Crystal & Space group & Method & Volume [Å³ per atom] & experimental value \\
\hline
orthorhombic ZnCa$_2$P$_2$ & Cmc2$_1$, #36 & r2SCAN meta-GGA & 22 & - \\
tetragonal SFMO & I4/m, #87 & r2SCAN+U & 12 & Sr2FeMoO6 (I4/mmm): volume 12.28 Å³/atom (diffraction) \\
orthorhombic Y$_6$O & Pnma, #62 & r2SCAN meta-GGA & 28 & - \\
monoclinic AlFe$_4$Ge & C2/m, #12 & r2SCAN meta-GGA & 12 & - \\
monoclinic CsTeSe$_3$ & P2$_1$/c, #14 & r2SCAN+rVV10 & 34 & - \\
tetragonal Cd$_5$SeS$_4$ & I$\bar{4}$m2, #119 & r2SCAN+rVV10 & 26 & - \\
ErAl2Ge2 & P-3m1 & r2SCAN meta-GGA & 20 & - \\
triclinic V$_4$MgO$_{10}$ & P$\bar{1}$, #2 & r2SCAN meta-GGA & 12 & - \\